Computed values

1. In₆P₃BiSb₂ [P3m1, no. 156]: GGA-PBEsol theoretical band gap 0.0 eV
2. CV₂ [P-3m1, no. 164], +1.2% [0001] uniaxial strain: r²SCAN mean transverse strain -0.202 %
3. NiCdRbCsF₆ [F-43m, no. 216], collinear AFM, moments changing sign from one (001) plane to the next: MS0 largest spin moment on one atom 1.776 μB
4. GaCuSi₂O₆ [R3, no. 146], under biaxial strain of -1% in the (0001) plane: LDA (remark: doubtful) hole mass (harmonic mean over directions) 4.256 m_e
5. Al₂PtCo₂IrMn₂ [P-4m2, no. 115]: GGA-PBEsol lowest optical phonon at the zone centre (negative if imaginary) 94.37 cm⁻¹
6. C₆H₄F₈N₂O₆ [P-1, no. 2]: r2SCAN+D3(BJ) volume 11 Å³ per atom [lab value: volume = 11.69 Å³/atom (293 K, diffraction)]
7. MnTa₄ [I4/m, no. 87]: HISS lowest optical phonon at the zone centre (negative if imaginary) 123.7 cm⁻¹
8. InAl4P4As [I-4]: PET-OMAD-S+D3(BJ) (machine-learned potential) bulk modulus 81 GPa
9. rhombohedral indium(III) oxide, shear strain of +1.5% between the [0001] and [1-100] directions: GGA-PBEsol energy relative to the unstrained cell 0.543 meV/atom, shear stress 0.909 GPa
10. In₇NAs₆ [R3m, no. 160]: vdW-DF theoretical band gap 0.0 eV
11. Sn₃AlSc₁₂ [P4/mmm, no. 123]: BEEF-vdW formation energy -0.4 eV per atom
12. C₂₆H₁₆ [P-1, no. 2], at 1 GPa: SCC-DFTB+LJ (tight binding) theoretical smallest direct gap 0.526 eV [lab value: C26H16 (P-1) at ambient pressure: optical gap = 1.4 eV (lowest singlet exciton)]
13. C₆H₃I₃ [P2₁2₁2₁, no. 19], at 3 GPa: r²SCAN theoretical smallest direct gap 3.011 eV
14. Rh3Ni7 [C2/m]: GGA-PBEsol volume 11 Å³ per atom
15. magnesium iodide (MgI₂), two-dimensional crystal: MS2 ionization potential 6.7 eV
16. MnBaSb₂ [P4/nmm, no. 129]: PET-OMat-S (machine-learned potential) lowest optical phonon at the zone centre (negative if imaginary) -99.64 cm⁻¹
17. SiSn [P4₁22, no. 91], shear strain of +1.8% between the [100] and [001] directions: GFN1-xTB (tight binding) energy relative to the unstrained cell -7.422 meV/atom, shear stress -0.130 GPa
18. Ga5N2PSb2 [R3m], at 2.5 GPa: r²SCAN volume 19 Å³ per atom
19. RuNiGe2Si2 [R-3m]: HSE theoretical band gap 0.0 eV
20. Cd₅MgSe₂Te₄ [P3m1, no. 156]: rev-vdW-DF2 hole mass (harmonic mean over directions) 0.204 m_e
21. Bi₂Ti₂Sr₂OF₂ [I4/mmm, no. 139]: SevenNet-l3i5 (machine-learned potential) formation energy -2.1 eV per atom
22. lead metastannate (PbSnO₃) [I4/mcm, no. 140], under biaxial strain of +0.75% in the (001) plane: LAK theoretical smallest direct gap 2.938 eV [lab value: unstrained PbSnO3 (Fd-3m): band gap = 2.8 eV (powder, UV-vis diffuse reflectance)]
23. C₇H₅P [Pc, no. 7]: r²SCAN theoretical band gap 3.2 eV
24. AgCd2GaS4 [Pmn21], -1.2% uniaxial strain along [001]: GGA-PBEsol theoretical band gap 1.1 eV [lab value: unstrained AgCd2GaS4 (orthorhombic, Pmn21): optical gap = 2.15 eV (300 K)]
25. BeCdPb₂Se₄ [P3m1, no. 156]: HSE volume 30 Å³ per atom
26. Bi₃Ga₃Au₄ [P3m1, no. 156], under biaxial strain of -1% in the (0001) plane: MACE-MPA-0 (machine-learned potential) energy relative to the unstrained cell 0.712 meV/atom, mean in-plane stress, positive in tension -0.464 GPa
27. Os6BSi2 [P-62m]: SOGGA formation energy 0.0 eV per atom
28. boron nitride (BN) [Fmm2, no. 42], shear strain of +1.5% between the [100] and [010] directions: LDA hole mass (harmonic mean over directions) 0.894 m_e, energy relative to the unstrained cell 0.087 meV/atom, shear stress 0.215 GPa
29. InSc₂Se [R3m, no. 160]: mBEEF formation energy -1.0 eV per atom
30. Cr₂NbTiN₄ [Pmm2, no. 25], at 4.5 GPa: HSE (remark: doubtful) largest spin moment on one atom 2.682 μB
31. RuTlCsF₆ [F-43m, no. 216]: LDA (remark: doubtful: the average over energy may be far from the value at the Fermi level itself, and can even change the other way) density of states within about 0.2 eV of the Fermi level 0.899 states/eV per atom
32. TaNbTe8 [P422]: GGA-PBEsol theoretical band gap 0.0 eV